Simulation summary

When a neutral cesium self-interstitial in CsCl-type CsH (32 atoms per supercell) is calculated with AM05 (remark: doubtful: the moment doesn't fit the electron count, so bands are partly filled on this k-mesh), the total spin magnetic moment of the cell is 0.852 μ_B and the maximum site-projected spin moment is 0.186 μ_B. We ran DFT-PBE on the (110) facet of Ni₂CuZn [Fm-3m] (4.0 Å slab) and found that its nearest-neighbor distance averaged over all atoms is 2.449 Å, its film thickness (nucleus to nucleus) is 2.544 Å and its shortest interatomic distance d_min is 2.443 Å. When Cu2Se [Cmcm] is calculated with DFT (r2SCAN), the density of states within about 0.4 eV of the Fermi energy is 0.057 states/eV per atom. We ran DFT-PBEsol on the (100) facet of Ti₃Cr₂N₅ [C2/m] (17.0 Å slab) and found that its magnetization M is 0.32 μ_B/atom. We ran DFT (r2SCAN) on the (110) facet of cubic Cs₃AlF₆ (6.5 Å slab) and found that its E_surf is 0.25 J/m2. We ran optB88-vdW on a neutral barium vacancy defect in BaPtSi₃ [I4mm] (pure-element reservoirs, 25-atom supercell) (remark: doubtful: it includes the strain energy of another functional's geometry) and found that its formation energy is 3.28 eV. We ran DFT-PBEsol on Ti₂SiO₆ [C2] and found that its V/N is 17.6 A^3/atom. When a substitutional iodine impurity at the selenium site (site 2 of 7) in ordered WS₀.₂₅Se₁.₇₅ [Pm] (1-in-14 replacement) is calculated with r2SCAN+D3(BJ), the substitution energy is 2.04 eV. We ran TPSS on a neutral gallium vacancy defect (site 3 of 3) in ordered In₀.₅Ga₀.₅P [Pm] (pure-element reservoirs, 24-atom supercell) (remark: doubtful: it includes the strain energy of another functional's geometry) and found that its formation energy is 3.77 eV. As measured, Na3Bi (P63/mmc) has a band gap of 0.36 eV (film, 1 layer, 5 K, scanning tunnelling spectroscopy). When the (0001) facet of hexagonal Na₃Bi [P6₃/mmc] (9.6 Å slab) is calculated with hybrid DFT (HSE06), the theoretical minimum direct band gap is 0.538 eV. We ran GLLB-SC on Pb2STe [P3m1] and found that its theoretical electronic band gap is 0.51 eV. We ran revPBE+D3(BJ) on the (11-20) facet of ordered CdS₀.₅Se₀.₅ [P3m1] (8.6 Å slab) (remark: doubtful: it includes the strain energy of another functional's geometry) and found that its E_surf is 0.51 J/m2. We ran DFT-PBEsol on a substitutional manganese impurity at the cobalt site in ordered Ta₀.₅Nb₀.₅Co₂ [F-43m] (1-in-16 replacement) and found that its density of states within about 0.4 eV of the Fermi energy is 1.419 states/eV per atom, its degree of spin polarisation around E_F is -5.21 %, its total spin magnetic moment of the cell is 4.84 μ_B and its maximum site-projected spin moment is 1.376 μ_B. When WTiC₂ [R-3m] is calculated with PET-OMat-S (machine-learned potential), the V/N is 10.3 A^3/atom. When undoped HgSO4 (Pmn21) is measured, the band gap is 4.13 eV (298 K, UV-Vis-NIR transmittance). When In substituting for Hg in HgSO4 [Pmn21] (25% In) is calculated with DFT (r2SCAN), the theoretical widest gap in the density of states around E_F is 2.107 eV and the theoretical ε(lowest unoccupied) − ε(highest occupied) is 0.000 eV. When the (100) facet of ordered PbS₀.₅Se₀.₅ [P4/nmm] (6.4 Å slab) is calculated with DFT (r2SCAN), the VBM depth below vacuum is 4.69 eV. We ran DFT-PBEsol on a (11-20) film of NiTe (thickness ≈ 8 Å, Se substituted for the outermost Te) and found that its nearest-neighbor distance averaged over all atoms is 2.440 Å, its distance between the outermost atomic planes is 5.676 Å and its substituent–host nearest-neighbor distance in the film is 2.358 Å. We ran MACE-MPA-0+D3(BJ) (machine-learned potential) on a neutral barium self-interstitial in Ba₂TiO₄ [I4/mmm] (pure-element reservoirs, 35-atom supercell) and found that its formation energy is 4.22 eV. We ran DFT-PBEsol on the (10-10) facet of MgS [P6₃mc] (10.4 Å slab) and found that its conduction band minimum below the vacuum level is 3.65 eV. When a substitutional nitrogen impurity at the germanium site in Si₄GeC₃ [P-43m] (1-in-4 replacement) is calculated with PBE+D3(BJ) (remark: doubtful: it includes the strain energy of another functional's geometry), the substitution energy is -4.66 eV. We ran DFT-PBEsol on a neutral sodium vacancy defect (3-fold site) in anticotunnite Na₂S (24 atoms per supercell) and found that its total spin magnetic moment of the cell is 0.926 μ_B and its maximum site-projected spin moment is 0.094 μ_B. When In₆P₄SbAs [Pm] is calculated with DFT-PBEsol, the length of lattice vector a is 7.375 Å, the unit cell dimension b is 4.253 Å and the lattice constant c is 10.43 Å. We ran DFT (LDA) on a neutral sulfur vacancy defect in a sheet of ordered InSe₀.₅S₀.₅ (36 atoms per supercell) and found that its theoretical widest gap in the density of states around E_F is 0.957 eV and its theoretical ε(lowest unoccupied) − ε(highest occupied) is 0.957 eV. We ran MACE-MPA-0 (machine-learned potential) on the (111) facet of IrAl₃ [Pm-3m] (6.7 Å slab) and found that its E_surf is 0.88 J/m2. We ran DFT-PBE on the (001) surface of tetragonal WSi2 [I4/mmm] (11.7 Å film) and found that its density of states within about 0.2 eV of the Fermi energy is 0.500 states/eV per atom. When In₄Al₄P₄Sb₃As [Cm] is calculated with DFT-PBE (remark: doubtful: it includes the strain energy of another functional's geometry), the alloy formation enthalpy from the Pm parent compounds InAlPAs and InAlPSb is -1.169 meV per atom. We ran DFT (LDA) on SnGeSi₈C₁₀ [Pm] (remark: doubtful: it includes the strain energy of another functional's geometry) and found that its formation energy is -0.02 eV per atom. We ran PET-OMat-S (machine-learned potential) on a substitutional boron impurity at the silicon site (site 5 of 5) in ordered Sn₀.₂₅Ge₀.₁₂₅Si₀.₆₂₅ [R3m] (1-in-20 replacement) and found that its substitution energy is 1.04 eV. When the (010) facet of SrZrAl₂Ge₂ [Imm2] (8.5 Å slab) is calculated with PET-OMAD-S (machine-learned potential), the E_surf is 0.80 J/m2. When the (110) facet of NbO₂ [I4₁/a] (10.3 Å slab) is calculated with DFT-PBE, the nearest-neighbor distance averaged over all atoms is 1.947 Å, the film thickness (nucleus to nucleus) is 9.583 Å and the shortest interatomic distance d_min is 1.845 Å. When the (010) facet of TiIrSi₂ [Pmc2₁] (4.7 Å slab) is calculated with DFT-PBE, the E_surf is 1.45 J/m2. We ran DFT (LDA) on a substitutional tantalum impurity at the hafnium site in HfPtSi [Pnma] (1-in-8 replacement) (remark: doubtful: it includes the strain energy of another functional's geometry) and found that its substitution energy is 1.22 eV.